HSE06 run on MnFeCo3Ni3 [C2/m, monoclinic] finished: computed electronic band gap = 0.00 eV
r²SCAN+D3(BJ) run on PtS2 [C2/m] finished: volume per atom = 19.1 Å³/atom; vs observed: PtS2 (P-3m1): volume = 18.26 Å³/atom (diffraction)
LDA run on Mn4FeNi5 [C2/m], (110) surface, 7.7 Å film finished: total magnetic moment per atom = 2.07 μ_B/atom
N12 run on ordered AlAs0.375Sb0.625 [Pm, monoclinic], phosphorus-for-antimony substitution (P(Sb)) (site 2 of 4), 1 of 20 replaced (remark: doubtful: it includes the strain energy of another functional's geometry) finished: substitutional energy = -0.69 eV
r²SCAN+SOC run on Y6RuRh5 (0 1 0) [Cmmm, orthorhombic], 14.3 Å thick finished: workfunction = 3.56 eV
rVV10 run on h-BN [P63/mmc], Zn substituting for B, 1 in 24 finished: substitutional energy = 6.61 eV
DSH run on ullmannite-type IrSbS finished: computed max. energy gap near EF = 2.191 eV, computed energy separation between the highest filled and lowest empty states = 2.191 eV
PBEsol run on NaGaSi [P-3m1], Ca substituting for Na, 1 in 18 finished: substitutional energy = -1.07 eV
M11 run on Na3BrI2 [Immm, orthorhombic] finished: computed max. energy gap near EF = 9.364 eV, computed energy separation between the highest filled and lowest empty states = 9.364 eV
r2SCAN run on ordered Al0.5Ga0.5N [P3m1, trigonal], neutral gallium vacancy defect (Vac(Ga)) (site 2 of 2), 32-atom supercell finished: mean radial displacement of the defect's first coordination shell (positive outward) = 0.171 Å, maximum host-atom displacement = 0.195 Å
PBEsol run on Mn4CoCu3Zn8 [Fmmm, orthorhombic] finished: electronic density of states near the Fermi level (within about 0.4 eV) = 0.552 states/eV per atom, spin polarization around the Fermi energy = -37.54 %, maximum local spin moment = 2.963 μB
PBEsol run on Hg3Zn4Te7 [P1, triclinic], indium-for-zinc substitution (In(Zn)) (site 2 of 4), 1 of 8 replaced (remark: doubtful) finished: substitutional energy = 0.76 eV
HISS run on Ti7NbN8 [R-3m, rhombohedral] finished: electronic density of states near the Fermi level (within about 0.4 eV) = 0.315 states/eV per atom
PET-OMat-S (machine-learned potential) run on Hf2TiVMo8 [P-4m2, tetragonal] finished: elastic modulus C44 = 67.98 GPa, ω_max(Γ) of the simulation cell = 348.6 1/cm, ΔE_mix vs. P-4m2 TiV3Mo8 and P-4m2 Hf3TiMo8 = -1.415 meV atom⁻¹, Poisson's ratio (Voigt–Reuss–Hill average) = 0.369, longitudinal sound velocity vl (polycrystalline) = 5.306 km/s, transverse acoustic velocity vT in polycrystalline form = 2.417 km/s
LDA run on Sc2Zn2Sn (1 0 0) [P4/mbm, tetragonal], 13.6 Å thick finished: electronic density of states near the Fermi level (within about 0.2 eV) = 0.724 states/eV per atom
HSE06 run on fergusonite lanthanum niobate, hafnium-for-niobium substitution (Hf(Nb)), 1 of 4 replaced (remark: doubtful: the cell isn't fully relaxed) finished: substitutional energy = 1.35 eV
HSE06 run on B3 zinc oxide, phosphorus-for-oxygen substitution (P(O)), 1 of 16 replaced finished: computed max. energy gap near EF = 1.237 eV, computed energy separation between the highest filled and lowest empty states = 0.000 eV, total spin magnetic moment of the cell = 1 μB, maximum local spin moment = 0.264 μB; vs observed: undoped ZnO (zinc blende, F-43m): band gap = 3.27 eV
AM05 run on YRh2Sn [I4/mmm, tetragonal], indium-for-tin substitution (In(Sn)), 1 of 8 replaced finished: electronic density of states near the Fermi level (within about 0.4 eV) = 0.453 states/eV per atom
LDA run on Co3Zn2Ge2, slab cut parallel to the (0001) plane, about 13 Å thick, orientation given in the ordered crystal's axes, with mercury in place of the outermost zinc finished: workfunction = 4.78 eV
MVS run on LaZnGa3, slab cut parallel to the (100) plane, ≈9 Å thick, Ga → In substitution at the outermost Ga sites (remark: doubtful) finished: electronic density of states near the Fermi level (within about 0.2 eV) = 0.301 states/eV per atom
PBEsol run on ZrTi5 (10-10) [P-62m, hexagonal], 17.7 Å thick finished: workfunction = 3.28 eV
r²SCAN+D3(BJ)-ATM run on Rb2Ba3Cu2Sb2S10 [C2/m, monoclinic], neutral hydrogen at an interstitial site (H(i)), 38-atom cell, chemical potentials of the pure elements (remark: doubtful: it includes the strain energy of another functional's geometry) finished: ΔEf = 0.59 eV
HSE06 run on TiCrIr6 [P-6m2, hexagonal], neutral carbon at an interstitial site (C(i)), 24-atom supercell (remark: doubtful: a missing or small moment may come from starting with too little spin, or none) finished: electronic density of states near the Fermi level (within about 0.4 eV) = 0.425 states/eV per atom
PBEsol run on K2MgC2O6 [R-3m, rhombohedral], neutral carbon vacancy defect (Vac(C)), 33-atom supercell (remark: doubtful) finished: total spin magnetic moment of the cell = 4 μB, maximum local spin moment = 1.302 μB
PBEsol+DMFT run on TiTaO4 (0 0 1) [P2/c, monoclinic], 7.5 Å thick finished: computed electronic band gap = 0.33 eV
PBEsol run on Hf2Zr2Nb3N7 [C2/m, monoclinic] (remark: without LO-TO splitting) finished: highest optical phonon frequency at Γ = 611 1/cm
r²SCAN+D3(BJ) run on Ca2PbBr6 [C2/m, monoclinic], free-standing 2D crystal, 1-layer slab finished: E_vac − E_CBM = 3.22 eV
PBEsol run on GdCo2Si2 [I4/mmm, tetragonal], neutral nitrogen at an interstitial site (N(i)), 40-atom supercell finished: maximum host-atom displacement = 0.418 Å
PET-OMat-S (machine-learned potential) run on AgNi3PdSn [R3m, rhombohedral] (remark: doubtful: the cell and its end members may not have kept one structure) finished: ΔE_mix vs. F-43m AgNi4Sn and F-43m AgPd4Sn = 4.694 meV atom⁻¹
rev-vdW-DF2 run on HfZr2S3Te3 [P1, triclinic], chlorine-for-sulfur substitution (Cl(S)) (next to 2 Hf and 1 Zr), 1 of 12 replaced finished: electronic density of states near the Fermi level (within about 0.4 eV) = 0.268 states/eV per atom
r²SCAN+SOC run on La4AgAl (1 0 1) [P4/mmm, tetragonal], 10.9 Å thick finished: surface formation energy = 0.91 J/m2
PET-OMat-S (machine-learned potential) run on Ir2B3 [P63/mmc, hexagonal] finished: formation energy = -0.12 eV/atom